Calculated properties

PBE gives CoPtGeSi (No. 6) (constrained to the CoNiGeSi lattice) a D(E) averaged from about 0.2 eV below to about 0.2 eV above EF of 0.248 states/eV per atom.
PBEsol gives YB6 (Pm-3m) a V/N of 9.7 Å³ per atom.
optB88-vdW predicts that an ultrathin sheet of MoReSe₄ (uniaxial strain εxx = +0.75%, x ∥ shortest lattice vector) has a D(E) averaged from about 0.2 eV below to about 0.2 eV above EF of 0.508 states/eV per atom.
PBE gives AlB₃N₄ (No. 215) (uniaxial strain ε = +3% along [111]) a V/N of 7.2 Å³ per atom.
MACE-MPA-0 (machine-learned potential) gives Au₂PbSnO₄ (No. 164) a V/N of 17.1 Å³ per atom.
r2SCAN predicts that KGaSe₂ (No. 122) ((001) in-plane biaxial strain of +2.4%) has a (001) out-of-plane strain of -3.315 %.
PBE+U gives strontium orthovanadate (Sr₃V₂O₈) (No. 166) an enthalpy of formation of -3.02 eV/atom.
revPBE predicts that Ru2HgSi (P4/mmm) (+2.4% uniaxial strain along [110]) has a calculated energy band gap of 0.00 eV.
PET-OMat-S (machine-learned potential) gives Al₃Ga₂PAs₄ (No. 160) a V/N of 23.1 Å³ per atom.
WC gives ordered Ga₀.₅In₀.₅N (No. 129) (remark: doubtful: it includes the strain energy of another functional's geometry) an enthalpy of formation of 0.07 eV/atom.
PET-MAD-S 1.6 (machine-learned potential) predicts that La3Pt3Sb4 (I-43d) has a GH of 31.12 GPa, a Young's modulus (Voigt–Reuss–Hill average) of 81.15 GPa, an elastic stiffness constant C11 of 107.3 GPa, an elastic stiffness constant C12 of 49.67 GPa, an elastic stiffness constant C44 of 32.75 GPa and a Poisson's ratio (Hill) of 0.304.
PBEsol predicts that an ultrathin sheet of In₈Te₂Se₅S (in-plane uniaxial ε = +3%, ⊥ shortest lattice translation, other dimensions kept constant) has an IP of 5.81 eV.
GW (G₀W₀@PBE) predicts that hafnium germanate (HfGeO₄) (No. 115) has a calculated energy band gap of 2.34 eV.
PET-OMat-S (machine-learned potential) gives InGaAlP3 (Cm) (+1.5% biaxial strain in the (100) plane) an energy relative to the unstrained structure of 4.791 meV/atom and a half-trace of the in-plane stress tensor (compression negative) of 2.229 GPa.
WC predicts that an ultrathin sheet of germanium(II) selenide (GeSe) (+3% in-plane biaxial strain) has an effective mass of electrons of 0.27 m_e.
HSE06 gives Sc2GaAlO6 (Cm) (-2% uniaxial strain along [010]) (remark: doubtful: the k-points may have missed a band edge, or a crossing of bands) a calculated energy band gap of 4.65 eV.
GW (G₀W₀@PBEsol) gives ZrSSe (P3m1) a calculated smallest valence-to-conduction band gap at the same k-point of 2.065 eV.
Stillinger-Weber (force field) gives ordered Hg₀.₂₅Zn₀.₇₅S (No. 6) ((010) in-plane biaxial strain of +3%) (remark: without LO-TO splitting) a highest Γ-point phonon frequency of 450 cm^-1.
PBEsol gives Ag₂CuSn (No. 156) (under 2 GPa pressure) (remark: doubtful) a D(E) averaged from about 0.4 eV below to about 0.4 eV above EF of 0.340 states/eV per atom.
PBEsol gives InGa3P4 (R3m) (-3% biaxial strain in the (0001) plane) a V/N of 20.4 Å³ per atom.
As measured, ZnV2O6 (C2/m) at ambient pressure has a smallest direct gap of 2.6 eV (powder, diffuse reflectance). HSE06 predicts that brannerite-type ZnV2O6 (C2/m) (at 8 GPa) has a calculated smallest valence-to-conduction band gap at the same k-point of 3.503 eV.
PBEsol predicts that WTiIr₂Co₄ (No. 38) has a D(E) averaged from about 0.2 eV below to about 0.2 eV above EF of 0.786 states/eV per atom.
PET-OMat-S (machine-learned potential) predicts that vacancy-ordered double perovskite Cs2WCl6 (Fm-3m) has a longitudinal sound velocity vl (polycrystalline) of 2.095 km/s, a vt (polycrystal) of 1.168 km/s and an elastic-constant Debye temperature TD of 120.6 K.
PBEsol gives Cu₃Cd (No. 47) a V/N of 13.4 Å³ per atom.
PBEsol gives InGaAl2P4 (R3m) (+0.75% uniaxial strain along [0001]) an a-axis lattice constant of 3.925 Å, a length of lattice vector c of 77.79 Å, a theoretical density of 3.478 g/cm^3, a mean distance to the closest neighbouring atom of 2.386 Å, a shortest Al–neighbor distance in the first coordination shell of 2.361 Å and a longest Al–X distance (X = first-shell neighbor) of 2.392 Å.
PBE gives ordered Cd₀.₈₇₅Mg₀.₁₂₅Se (No. 156) a calculated smallest valence-to-conduction band gap at the same k-point of 0.630 eV.
GLLB-SC predicts that Ga₂B₂N₃As (No. 25) (under 6 GPa pressure) (remark: doubtful) has a directional harmonic mean hole mass ⟨1/mh*⟩⁻¹ of 0.414 m_e.
MACE-MPA-0 (machine-learned potential) gives monoclinic barium bismuth oxide (No. 12) an E − E(Fm3̄m) of -20.86 meV/atom.
PBE predicts that Li₃AuH₄O₄ (No. 8) has a calculated energy band gap of 2.12 eV.
PBE predicts that InFe₂GaO₆ (No. 164) (+1.5% biaxial strain in (101̄0), no Poisson relaxation) has a net magnetization of 0.87 Bohr magnetons per atom.
PBEsol gives Sr2TiPbO6 (P4/mmm) (remark: doubtful) a directional harmonic mean hole mass ⟨1/mh*⟩⁻¹ of 0.529 m_e.
AM05 predicts that MgLu₂O₄ (No. 139) (under 3 GPa pressure) has a calculated energy band gap of 3.54 eV.